First-principles data

Formula & Space group & System & Functional & Result & observed \\
\hline
orthorhombic lanthanum gallate & - & - & r2SCAN & atomic volume 11.9 Å^3/atom & volume = 11.78 Å³/atom (diffraction) \\
URu2Zn & P4/mmm & - & r2SCAN & D_calc 13.36 g/cm^3; E_compound − E_competing phases -97 meV per atom; atomization energy per atom 5.26 eV/atom; density of states at the Fermi energy 0.49 per eV per atom & - \\
Co5Ir2 & C2/m & (112) face & r2SCAN & work function 5.18 eV & - \\
half-Heusler yttrium palladium bismuthide & - & - & r2SCAN+rVV10 & compression modulus 90 GPa & - \\